First-principles data

Task: estimate the DFT-LDA result for awaruite (FeNi3).
Answer: calculated band gap 0.00 eV

Task: estimate the DFT (PBEsol) result for tetragonal NbNO5 (P4/nmm) (remark: doubtful).
Answer: calculated band gap 2.02 eV

Task: estimate the WC result for trigonal SnSi5C6 (P3m1).
Answer: calculated band gap 0.69 eV

Task: estimate the rVV10 result for tetragonal intermetallic PtNi3Al4 (P4/mmm).
Answer: calculated band gap 0.00 eV

Q: What does PBE0@PBE give for CdZn3S2Te2 (Amm2) (Ima2 order)?
A: The calculated band gap is 2.14 eV.

Q: What does DFT (PBE) give for wurtzite SiC (+2.25% shear strain between [1-100] and [0001])?
A: The calculated band gap is 2.26 eV.
In experiments on unstrained SiC (2H, P63mc), the band gap is 3.3 eV (298 K, indirect, approximate).

Q: What does DFT-LDA give for FeSi-type RuSi?
A: The calculated band gap is 0.23 eV.
Experimentally, RuSi (P213) has a band gap of 0.31 eV (activated resistivity).

Q: What does HSE06@PBE give for Sr2MgWO6 (I4/m) (+1% biaxial strain in the (001) plane)?
A: The calculated band gap is 4.78 eV.
When unstrained Sr2MgWO6 (I4/m) is measured, the optical gap is 3.6 eV (at room temperature, from the onset of optical absorption).